First-principles data

| compound | symmetry | case | measured | functional | calculated energy gap [eV] |
|---|---|---|---|---|---|
| NbCo4Ti5 | P4/mmm | on the lattice of NbCo4Al5 | - | DFT-r2SCAN | 0.00 |
| rhombohedral CrBaF6 | R-3m, rhombohedral | ferromagnetic (10-10) planes stacked antiferromagnetically | - | DFT (LDA) | 0.00 |
| monoclinic SnTi2Se6 | C2/m, monoclinic | - | - | DFT-HSE06 | 0.54 |
| trigonal AlScSi2 | P-3m1, trigonal | at the lattice parameters of YAlSi2 | - | HISS | 0.00 |
| orthorhombic PdS2 (palladium disulfide) | Pnnm, orthorhombic | +3.6% biaxial strain parallel to (100), zero out-of-plane strain | unstrained PdS2 (Pbca): band gap 0.7 eV | DFT (LDA) | 0.00 |
| rhombohedral PbLa2SrO6 | R-3, rhombohedral | - | - | RS-DDH | 4.43 |
| rhombohedral NbZrRuN2 | R3m, rhombohedral | uniaxial strain ε = -3% along [0001] | - | DFT-PBEsol | 0.00 |
| trigonal Zn2TlRbAs2 | P-3m1, trigonal | - | - | HSE12 | 1.14 |
| trigonal Mo2W2S5Te3 | P3m1, trigonal | uniaxial strain ε = -2.4% along [11-20] | - | PBE0-1/3 | 1.74 |
| monoclinic VTiN2 | C2/m, monoclinic | uniaxial strain ε = +0.75% along [001] | - | DFT-r2SCAN | 0.00 |
| cubic Ir3Mn | Pm-3m, cubic | - | - | DFT (LDA) | 0.00 |
| CrSeS | P3m1 | on the lattice of VSeS | - | SCAN+rVV10 | 0.00 |
| rhombohedral WLiNa2O3Br3 | R3, rhombohedral | - | - | HLE16 | 2.55 |
| trigonal Ge2As2Te5 | P-3m1, trigonal | uniaxial strain ε = +1.5% along [0001] | - | B3LYP | 1.09 |
| Sr2Ca2Sb2S | I4/mmm | +6.75% shear strain between [001] and [110] | - | DFT-PBEsol | 0.65 |
| triclinic Ga2ZnMg3P2N8 | P1, triclinic | - | - | DFT-HSE06 | 3.96 |
| tetragonal Ni2LaS4 | I41/a, tetragonal | - | - | DFT-r2SCAN | 0.00 |
| trigonal SiC (silicon carbide) | P3m1, trigonal | sheared by +0.75% between the [11-20] and [0001] axes | unstrained SiC (6H, P63mc): band gap 2.9 eV (300 K, indirect) | SCAN0 | 3.58 |
| W2MoS4Te2 | Cm | +2% uniaxial strain along [010], other dimensions held | - | HSE06+D3(BJ) | 1.20 |
| Si2SO3 | C2 | C2 order with 54% unlike pairs | - | DFT-r2SCAN | 5.38 |
| hexagonal ZnCsP | P-6m2, hexagonal | uniaxial strain ε = -2.4% along [1-100] | - | r2SCAN0+SOC | 2.20 |
| tetragonal InAuPd2 | P4/mmm, tetragonal | - | - | DFT-HSE06 | 0.00 |
| orthorhombic CdZrO3 (cadmium zirconate) | Pnma, orthorhombic | under an applied pressure of 5 GPa | - | DFT-HSE06 | 4.29 |
| CsUCuSe3 | Cmcm | - | - | DFT (LDA) | 0.00 |